{"formula": "cubic Laves phase YCo2", "sg": "Fd-3m", "case": "no spin", "xc": "DFT (r2SCAN)", "bulk modulus K [GPa]": 145}
{"formula": "Sr5BiNi2O10", "sg": "I4/mmm", "xc": "DFT (r2SCAN)", "mean atomic volume [Å^3/atom]": 13.7}
{"formula": "K2HgSnSe4", "sg": "I-42m", "xc": "hybrid DFT (HSE06)", "calculated E_g (direct) [eV]": 2.47}
{"formula": "Be(OH)2", "sg": "P212121", "observed": "formation enthalpy -216.6 kcal/mol", "xc": "DFT (r2SCAN)", "ΔE_f [eV/atom]": -1.82}
{"formula": "orthorhombic Cs2LuAgC6", "sg": "#44", "xc": "DFT (r2SCAN)", "calculated E_g (direct) [eV]": 3.39}
{"formula": "trigonal NaLuSe2", "sg": "#164", "xc": "r2SCAN+rVV10", "net magnetic moment μ [Bohr magnetons per atom]": 0.00}
{"formula": "orthorhombic PaON", "sg": "#62", "case": "without spin polarization", "xc": "r2SCAN+rVV10", "modulus of elasticity in shear [GPa]": 91.8, "tensile modulus [GPa]": 240}
{"formula": "Rb5Lu(O2)4", "sg": "I222", "xc": "DD-r2SCANH with spin-orbit coupling", "DD-r²SCANH direct–fundamental gap difference E_g,dir − E_g [eV]": 0.02}
{"formula": "cubic BaI2 (barium iodide)", "sg": "#227", "xc": "DFT (r2SCAN)", "net magnetic moment μ [Bohr magnetons per atom]": 0.00}
{"formula": "tetragonal Rb4MnF6", "sg": "#123", "xc": "r2SCAN+U", "ΔE_f [eV/atom]": -2.95}
{"formula": "SnTa3S6", "sg": "P63/mcm", "xc": "DFT (r2SCAN)", "mean atomic volume [Å^3/atom]": 21.2}
{"formula": "orthorhombic Rb3GdO3", "sg": "#64", "xc": "DFT (r2SCAN)", "net magnetic moment μ [Bohr magnetons per atom]": 0.00}
{"formula": "orthorhombic Co2SnSe4", "sg": "#31", "xc": "a study of an altermagnet's splitting in HSE06 (with r2SCAN's k-mesh correction)", "HSE06 mean altermagnetic band splitting [eV]": 0.039}
{"formula": "Sm5ZnBi3", "sg": "P63/mcm", "xc": "the Hubbard-I limit (on PBEsol, with multiplets scaled to measurement)", "4f electron-addition energy relative to the Fermi level [eV]": 0.55, "mean lanthanide oxidation state in the Hubbard-I limit": 3}
{"formula": "Li6TeO6", "sg": "R-3", "case": "no spin", "observed": "Li6TeO6 (R-3): volume 9.70 Å³/atom (diffraction)", "xc": "DFT (PBE)", "mean atomic volume [Å^3/atom]": 10.6}
{"formula": "trigonal SnSe (tin monoselenide)", "sg": "#156", "xc": "r2SCAN+rVV10", "calculated E_g (freestanding monolayer) [eV]": 2.57}
{"formula": "tetragonal Pt2SeI2", "sg": "#119", "xc": "hybrid DFT (HSE06)", "calculated E_g (direct) [eV]": 1.75}
{"formula": "tetragonal UFe2Si2", "sg": "#139", "xc": "DFT (PBE)", "density [g/cm^3]": 9.29, "energy above the convex hull of competing phases [meV/atom]": -54, "cohesive energy [eV/atom]": 5.58, "DOS at E_F [per eV per atom]": 0.94}
{"formula": "trigonal Ti3Al2B4N3", "sg": "#164", "xc": "DFT (PBE)", "mean atomic volume [Å^3/atom]": 8.7}
{"formula": "monoclinic Tl3GaF6", "sg": "#15", "xc": "DFT (PBE)", "ΔE_f [eV/atom]": -2.16}
{"formula": "PdSe2", "sg": "C2/c", "observed": "PdSe2 (Pbca): volume 21.20 Å³/atom (diffraction)", "xc": "optB86b-vdW", "mean atomic volume [Å^3/atom]": 20.3}
{"formula": "CuMgI3", "sg": "R-3m", "xc": "hybrid DFT (HSE06)", "calculated bandgap energy [eV]": 3.08}
{"formula": "tetragonal PdCr2O6", "sg": "#136", "xc": "DFT (PBE)", "ΔE_f [eV/atom]": -1.39}
{"formula": "TcCuAs", "sg": "P4/nmm", "xc": "the learned potential PET-MAD, at its own relaxed structure and not DFT's", "MLFF-relaxed volume [Å^3/atom]": 15.27, "ΔE_f (MLIP-only relaxation) [eV/atom]": -0.022, "energy above hull (E_hull) from relaxation with only a machine learning interatomic potential [meV/atom]": 175}
{"formula": "tetragonal Zr2ZnGa7", "sg": "#99", "case": "without spin polarization", "xc": "DFT (PBE)", "ΔE_f [eV/atom]": -0.36}
{"formula": "orthorhombic LiLuO2", "sg": "#29", "xc": "DFT (r2SCAN)", "ΔE_f [eV/atom]": -3.08}
{"formula": "Fe3AsO6", "sg": "P1", "xc": "DFT (r2SCAN)", "density [g/cm^3]": 5.59, "energy above the convex hull of competing phases [meV/atom]": 150, "cohesive energy [eV/atom]": 4.82}
{"formula": "tetragonal Ca3Ir", "sg": "#136", "xc": "DFT (r2SCAN)", "net magnetic moment μ [Bohr magnetons per atom]": 0.00}
{"formula": "monoclinic SrB2OF6", "sg": "#15", "xc": "DFT (PBE)", "net magnetic moment μ [Bohr magnetons per atom]": 0.00}
{"formula": "tetragonal NaLi2MnP2", "sg": "#122", "xc": "DFT (r2SCAN)", "ΔE_f [eV/atom]": -0.61}
{"formula": "WCl4", "sg": "C2/m", "observed": "density 4.624 g/cm³, cohesive energy 3.76 eV per atom (heats of formation)", "xc": "DFT (r2SCAN)", "density [g/cm^3]": 4.36, "energy above the convex hull of competing phases [meV/atom]": -22, "cohesive energy [eV/atom]": 3.68}
{"formula": "orthorhombic FeSiO3 (ferrous metasilicate)", "sg": "#62", "observed": "FeSiO3 (Pbca): volume 10.94 Å³/atom (297 K, diffraction)", "xc": "DFT (r2SCAN)", "mean atomic volume [Å^3/atom]": 8.4}